DFT results

delafossite CuAlO₂ in R-3m / PBEsol+D3 / volume 10 Å3/atom [observed: volume 10.04 Å³/atom (diffraction)]
TiCoIr₂ in P4mm / GGA-PBE (remark: doubtful: it includes the strain energy of another functional's geometry) / formation enthalpy -0.2 eV per atom
anti-CdI2-type Ta₂C, 9 GPa / PET-OMAD-S (machine-learned potential) / volume 13 Å3/atom [observed: Ta2C (P-3m1) at ambient pressure: volume 13.77 Å³/atom (293 K, diffraction)]
NbTaCo₆ in P-6m2 / PW91 / density of states N(E) averaged over approximately E_F ± 0.2 eV 0.902 states/eV per atom
NbWCo₆ in P-6m2 / GGA-PBEsol (remark: without LO-TO splitting) / highest Γ-point phonon frequency 312 cm^-1
SnP in I4mm / r²SCAN / density of states N(E) averaged over approximately E_F ± 0.2 eV 0.237 states/eV per atom / Fermi velocity averaged over the Fermi surface 14.05 10⁵ m/s / intraband plasma frequency ω_p (isotropic average) 7.417 eV / basal-plane Drude plasma energy ħω_p 8.847 eV / intraband plasma frequency ω_p (E ∥ c) 2.910 eV / direction-averaged ρλ 12.56 10⁻¹⁶ Ω m²
C15 HfW₂, under uniaxial strain of +1% in the [111] direction / GGA-PBEsol / unit-cell edge length a 7.552 Å / density 16.85 g cm⁻³ / average nearest-neighbor distance 2.816 Å / shortest Hf–neighbor distance in the first coordination shell 3.119 Å / longest Hf bond length in the first coordination shell 3.297 Å / average lateral strain -0.294 % [observed: unstrained HfW2 (Cu2Mg type, Fd-3m): density 17.03 g/cm³; unstrained HfW2 (Fd-3m): a = 7.591 Å (diffraction)]
wurtzite AlN in P6₃mc / GW (G₀W₀@PBE) / theoretical VBM–CBM gap 5.8 eV [observed: band gap 6.2 eV (2H, 300 K)]